Simulation summary

[r²SCAN+rVV10] Sr₂OI₂ (Ibam): CB to CB+1 separation ΔE at the CBM k-point = 1.41 eV, smallest energy separation to the next band among states near the valence band maximum = 0.01 eV, lowest hole effective mass in any crystal direction = 0.85 m₀, effective hole mass mh* along the direction of largest mass = 4.00 m₀, splitting between the spin-up and spin-down valence band maxima = 0.00 eV, VB1–VB2 splitting at the VBM = 0.41 eV
[r²SCAN] Fe7Co2 (P-3m1), (01-11) surface: electron work function = 3.9 eV
[r²SCAN+rVV10] MgS (F-43m): wavenumber of the lowest optical phonon at the Γ point = 340 cm-1, max. Gamma-point phonon frequency (incl. LO/TO splitting) = 437 cm-1, mean polar phonon frequency = 340 cm-1
[r²SCAN] Mg₂In₃CrS₈ (R3̄m): lowest optical phonon frequency = 56 cm-1
[strained cells' levels (r²SCAN, without spin-orbit coupling)] La₃Cu₃Bi₄ (I4̄3d): electron DP constant = 1.0 eV
[HSE] NdP₃O₉ (C222₁) (remark: 4f levels left out): calculated min. direct gap = 7.54 eV
[r²SCAN+rVV10] Sr4InO5 (I4): G-modulus = 49 GPa, elastic modulus (E) = 124 GPa
[r²SCANh] LiBi₃O₆ (R3): volume = 14 Å3/atom
[r²SCAN] TmSc₄Ag₅ (P4/mmm), spin-orbit: if heavy: phonon-limited resistivity at room temperature along the most conductive direction (r2SCAN, with any spin-orbit correction) = 21.12 μΩ-cm, r2SCAN electrical resistivity anisotropy ratio (max/min, including any SOC correction) = 1.19, Ziman resistivity ρe-ph at T = 77 K (r²SCAN plus SOC correction, if any) = 4.62 μΩ-cm, relative temperature coefficient of the electron-phonon resistivity, d(ln ρ)/dT, at room temperature = 0.346 % per K, electron transport relaxation time τtr at room temperature (Drude model, r2SCAN, incl. any SOC correction) = 8.9 fs, Drude plasma energy at the r2SCAN level, with any correction for the spin-orbit interaction = 4.97 eV
[r²SCAN, from the optical spectrum] MoCr5 (Cmmm): ωp,intra = 3.43 eV
[r²SCAN] K₄ThO₄ (P1̄): mass per unit volume = 3.68 g/cm^3, ΔE vs. competing phases = 89 meV per atom, cohesive energy = 4.48 eV per atom
[r²SCAN] Sc₅GeTe₄ (I4/m): G-modulus = 38 GPa, elastic modulus (E) = 95 GPa
[r²SCAN] FeSi-type RuSi: volume = 13 Å3/atom
[AMSET (on r²SCAN's bands)] SrAl2S4 (Cccm): photodiode electron mobility μn = 18.5 cm²/(V s), hole mobility in the photodiode = 8.8 cm²/(V s)
[r²SCAN] SmPtGe₂ (Immm): average interband ε2 from 800 to 2500 nm = 23.3, average C_abs/V of a small sphere in water (λ = 700–1350 nm) = 6.0 μm² per μm³, average C_abs/V of a small sphere in water (λ = 400–700 nm) = 12.3 μm² per μm³
[r²SCAN] La₂AlTe (C2/m): formation energy per atom = -1.0 eV per atom
[r²SCAN] epsilon-VO(PO₄) (Cc), (111̄) surface (remark: may be polar): surface energy per unit area = 0.9 J/m2
[r²SCAN] Y₄Ni₂InB₆ (R3̄m): volume = 14 Å3/atom
[HSE] Ruddlesden-Popper Sr₂TiO₄ (I4/mmm): calculated min. direct gap = 3.71 eV, calculated electronic band gap Eg with SOC included = 3.54 eV [measured: band gap = 3.5 eV (powder, UV-Vis against BaSO4)]
[Ziman's formula (on r²SCAN's electron-phonon coupling, with PBEsol's spin-orbit correction)] Sc2SbS (R-3m): (1/ρ)(dρ/dT) of the phonon-limited resistivity at room temperature in r2SCAN with any SOC correction = 0.371 % per K
[Eliashberg theory (on r²SCAN's linear response, with PBEsol's spin-orbit correction)] Sc₃TaOs₄ (Im3̄m), spin-orbit: if heavy: superconducting critical temperature Tc from the isotropic Eliashberg equations = 0.0 K, anisotropic Eliashberg Tc (r2SCAN, with any spin-orbit correction) = 0.0 K, electron-phonon coupling constant = 0.35, ω_log (r2SCAN, with any SOC correction) = 18.6 meV, r2SCAN electronic specific heat coefficient γ, including any spin-orbit correction = 19.07 mJ/(mol K²), λep⟨(ħω)²⟩ in r²SCAN, including any correction for spin–orbit coupling = 175 meV²
[r²SCANh] chalcopyrite ZnGeP₂: static dielectric constant = 11 [measured: static permittivity = 11.48 (chalcopyrite)]
[strained cells' levels (r²SCAN, without spin-orbit coupling)] α-BiB3O6 (C2): electron DP constant = 2.9 eV
[HSE06, with r²SCAN's spin-orbit correction] InSb₃S₆ (R3m): calculated band gap energy Eg of the photodiode material = 0.89 eV